Au7 Hg1 (I4/mmm); r2SCAN; V/N 18.0 A^3/atom
AgCdGaTe3 (Cm); HSE06+D3; V/N 30.7 A^3/atom
Cu2 Se1 (P-3m1); r2SCAN; V/N 17.0 A^3/atom; vs measured: Cu2 Se1 (F-43m): volume 16.60 Å³/atom (diffraction)
TaIn (P4/nmm), no spin; r2SCAN; V/N 20.4 A^3/atom
Ti3IrO8 (P-421m); r²SCAN+U; V/N 10.6 A^3/atom
CuGaHfS4 (P4122); r2SCAN; V/N 19.2 A^3/atom
Mg1 Mo1 N2 (R3m); r2SCAN; V/N 9.7 A^3/atom; vs measured: Mg1 Mo1 N2 (P63/mmc): volume 9.68 Å³/atom (298 K, diffraction)
Al2 Mg1 Te4 (R-3m); rev-vdW-DF2; V/N 31.2 A^3/atom